First-principles data

BaCaHf2O6 (Fm-3m) / DFT (PBEsol) / bulk modulus: 177 GPa
NaBiSSe (I4_1md), -1.5% biaxial strain in the (110) plane / HSE06@PBE / calculated minimum direct band gap: 1.135 eV
CdZnGa4O8 (F-43m) / MACE-MPA-0 (machine-learned potential) / Voigt–Reuss–Hill shear modulus: 60.18 GPa / Young's modulus E in the Hill approximation: 160.2 GPa / elastic stiffness coefficient c11: 203.8 GPa / elastic stiffness coefficient c12: 135.1 GPa / elastic stiffness coefficient c44: 87.60 GPa / polycrystalline Poisson's ratio ν (Hill average): 0.331
Sn2SSe3, sheet, on the lattice of W2SSe3 / DFT (r2SCAN) (remark: doubtful: a control may not isolate what it is meant to, or may not be quite as described) / E_vac − E_F: 6.01 eV
Mg3CdZn4O8 (Pm) / DFT (PBE) / electron band mass: 0.23 m₀
ZrHfO4 (P-4m2) / MACE-MPA-0 (machine-learned potential) / volume per atom: 11.5 Å^3/atom
Ta4GeC3 (P-43m) / PET-OMat-S (machine-learned potential) / wavenumber of the lowest-lying optical phonon at the Brillouin zone centre (negative if imaginary): 80.88 cm-1
orthorhombic silicon diselenide, -1.5% biaxial strain in the (100) plane / r2SCAN+D3(BJ) (remark: without LO-TO splitting) / ω_max(Γ): 514 cm-1; vs experiment: unstrained SiSe2 (bulk chain structure of edge-sharing tetrahedra, Ibam): highest zone-centre phonon = 515 cm⁻¹ (Raman)
Sr2FeF6 (Cmce) / PBE+U / volume per atom: 15.9 Å^3/atom
diamond-cubic germanium / DFT (PBE) / volume per atom: 23.9 Å^3/atom; vs experiment: volume = 22.64 Å³/atom (298 K, diffraction)
Zn2CrGe2 (Imm2) / DFT (PBEsol) / a-axis lattice constant: 4.070 Å / lattice constant b: 5.545 Å / unit-cell edge length c: 7.141 Å / ρ: 6.759 g/cm³ / mean distance to the closest neighbouring atom: 2.430 Å
HfSi2N4 (P21/m) / mBJ / calculated minimum direct band gap: 3.191 eV
TaReAl10 (P312) / DFT (PBE) (remark: doubtful: it includes the strain energy of another functional's geometry) / formation energy from the elements: -0.21 eV/atom
Al3GaSb2As2 (Fmm2) / HSE06@PBE / calculated minimum direct band gap: 1.076 eV
Nb2VN3 (C2/m), +2% biaxial strain in the (001) plane / PET-OMat-S (machine-learned potential) / volume per atom: 10.5 Å^3/atom
SbVC2, 2D sheet, +1.2% biaxial strain in its plane / DFT (PBEsol) (remark: doubtful) / E_vac − E_VBM: 5.85 eV